Calculated properties

1. MgTe2O5 (Pbcn): HSE06 theoretical smallest direct band-gap energy E_g,dir 3.34 eV, theoretical band gap with SOC 3.29 eV
2. TiTlK3O2F4 (Cm): r2SCAN+rVV10 theoretical smallest direct band-gap energy E_g,dir 3.13 eV
3. VCu3O4 (C2/c): HSE06 theoretical smallest direct band-gap energy E_g,dir 1.58 eV; vs experimental value: VCu3O4 (I-42m): optical gap = 1.17 eV (roughly, at an unstated temperature, by diffuse reflectance, on a powder)
4. Zn3MgO4 (P-4m2): HSE06 theoretical smallest direct band-gap energy E_g,dir 2.93 eV, calculated density 4.96 g cm⁻³, energy above the convex hull of competing phases 36 meV/atom; vs experimental value: Mg0.25Zn0.75O (alloy, wurtzite, P63mc): band gap = 3.8 eV (film, 300 K, optical absorption)
5. SnGe2Si (I-42d): HSE06 theoretical smallest direct band-gap energy E_g,dir 1.05 eV
6. PbNdMgTaO6 (R3): HSE06 (remark: 4f levels left out) theoretical smallest direct band-gap energy E_g,dir 4.73 eV, theoretical band gap with SOC 4.49 eV
7. Ti2Ho2O7 (Fd-3m): HSE06 (remark: 4f levels left out) theoretical smallest direct band-gap energy E_g,dir 4.49 eV
8. RbAt (Pm-3m): r2SCAN+rVV10 theoretical smallest direct band-gap energy E_g,dir 3.40 eV
9. TiCa6O8 (Fm-3m): HSE06 theoretical smallest direct band-gap energy E_g,dir 5.25 eV, calculated density 3.31 g cm⁻³, energy above the convex hull of competing phases 19 meV/atom
10. Na3H5Se4O16 (P-1): HSE06 theoretical smallest direct band-gap energy E_g,dir 5.89 eV
11. YLaN2 (P4/nmm): HSE06 theoretical smallest direct band-gap energy E_g,dir 1.06 eV, theoretical band gap with SOC 0.58 eV
12. AgHg2BSe4 (P1), no spin: r2SCAN+rVV10 theoretical smallest direct band-gap energy E_g,dir 0.42 eV